First-principles data

## trigonal intermetallic Ca2RhZn6 [P-3m1, #164]
DFT-r2SCAN results
calculated band gap: 0.00 eV

## monazite-type CrSrO4
DD-r²SCANH with spin-orbit coupling results
calculated band gap: 5.67 eV
lab value: band gap 2.44 eV (powder, UV-visible diffuse reflectance)

## Sr2ZnSi2O7 [P-421m]
DD-RSH-CAM with spin-orbit coupling results
calculated band gap: 8.18 eV

## Ba11(CN2)2N6 [Pnn2]
DFT-HSE06 results
calculated band gap: 1.20 eV

## tetragonal ZnInAlS4 (zinc indium aluminum sulfide) [I-4, #82]
DFT-HSE06 results
calculated band gap: 3.30 eV

## orthorhombic SrGe2O5 [Pbam, #55]
DD-RSH-CAM with spin-orbit coupling results
calculated band gap: 5.69 eV

## orthorhombic SnWO4 (tin tungsten oxide) [Pna2_1, #33]
DFT-r2SCAN results
calculated band gap: 1.54 eV
lab value: SnWO4 (β (cubic), P213): band gap 2.7 eV (direct, approximate)

## Hf2CuSi4 [Cmcm]
r²SCAN+rVV10 results
calculated band gap: 0.00 eV

## melilite-type ZnSr2Ge2O7
DFT-HSE06 results
calculated band gap: 5.01 eV
lab value: band gap 4.31 eV (powder, 295 K, diffuse reflectance)

## rhombohedral AlGaAsP [R3m, #160]
DFT-r2SCAN results
calculated band gap: 1.69 eV

## tetragonal Sr4Zr3TiO12 (strontium zirconium titanium oxide) [P4/mmm, #123]
DFT-HSE06 results
calculated band gap: 3.42 eV

## orthorhombic Sr2CeO4 (strontium cerium oxide) [Pbam, #55]
DFT-HSE06 results
calculated band gap: 4.19 eV